Task: estimate the r²SCAN result for Bi2O6Sr (#162).
Answer: computed smallest direct gap 1.946 eV

Q: What does PBEsol give for the (010) surface of Cs2PdS2 (Immm) (18.4 Å film)?
A: The computed smallest direct gap is 0.692 eV.

Task: estimate the HSEsol result for Al2As3Ga (#186).
Answer: computed smallest direct gap 1.822 eV

Q: What does HSEsol give for Al4AsPSb2 (010) (#8) (4.1 Å film)?
A: The computed smallest direct gap is 2.492 eV.

Q: What does rev-vdW-DF2 give for an isolated sheet of Ga2InSeTe2 (#8) (2 layers)?
A: The computed smallest direct gap is 1.107 eV.

Q: What does mTASK give for the (001) surface of ZnSi2O5 (Cmcm) (14.6 Å film)?
A: The computed smallest direct gap is 5.571 eV.

Q: What does HSE06 give for a (110) thin film of CuGaTe2 (about 8 Å thick, with Se for the outermost Te)?
A: The computed smallest direct gap is 1.869 eV.

Task: estimate the HISS result for MgPb3S4 (11-20) (#166) (4.0 Å film).
Answer: computed smallest direct gap 3.419 eV

Q: What does PBEsol give for Ag2Li2P2Sr (10-11) (#166) (11.0 Å film)?
A: The computed smallest direct gap is 0.302 eV.

Q: What does HSE06 give for HKSe3 (001) (#2) (18.9 Å film)?
A: The computed smallest direct gap is 1.867 eV.

Task: estimate the r²SCAN result for a (110) thin film of AsRhTi (about 8 Å thick (on the ordered crystal's own axes)).
Answer: computed smallest direct gap 0.148 eV

In the lab, O3Rh2 (III, Pbca) shows a band gap of 1.2 eV.
Task: estimate the HSE06 result for O3Rh2 (#60).
Answer: computed smallest direct gap 2.542 eV

Task: estimate the GW (G0W0 from PBEsol) result for Ba2Li3N4Ta (#15).
Answer: computed smallest direct gap 3.387 eV

Q: What does HISS+SOC give for an isolated sheet of Cl6Li2Te (#162) (1 layer)?
A: The computed smallest direct gap is 3.934 eV and the hole mass (harmonic mean over directions) is 3.654 m_e.

In the lab, bulk CdHg4Te5 (alloy, F-43m) shows a band gap of 0.15 eV (295 K, standard empirical value).
Q: What does HSE06 give for the (100) surface of CdHg4Te5 (Imm2) (9.2 Å film)?
A: The computed smallest direct gap is 1.433 eV.

Task: estimate the HSE06 result for the (11-20) surface of Ga3BN3P (P3m1) (7.9 Å film).
Answer: computed smallest direct gap 1.887 eV

Task: estimate the HSE06 result for As2InRbZn (100) (#12) (6.7 Å film).
Answer: computed smallest direct gap 0.929 eV

Task: estimate the HSEsol result for Br2Cl4K2S (101) (#87) (11.3 Å film).
Answer: computed smallest direct gap 2.782 eV

Task: estimate the rev-vdW-DF2 result for PtS2Se2Sn (#12).
Answer: computed smallest direct gap 0.872 eV

Task: estimate the HISS result for an isolated sheet of S10Ti2Zr3 (#12) (1 layer).
Answer: computed smallest direct gap 1.863 eV and hole mass (harmonic mean over directions) 0.269 m_e

Experimentally, O3TiZn (R-3) has a band gap of 3.06 eV.
Q: What does OFR2 give for O3TiZn (#36)?
A: The computed smallest direct gap is 2.638 eV.

Task: estimate the PBEsol result for Cu2S3Zr (110) (#12) (10.9 Å film).
Answer: computed smallest direct gap 0.749 eV

Q: What does LDA give for SbScSe2Te (#8)?
A: The computed smallest direct gap is 0.501 eV.

Q: What does WC give for GaAlS2Se (Cm)?
A: The computed smallest direct gap is 1.957 eV.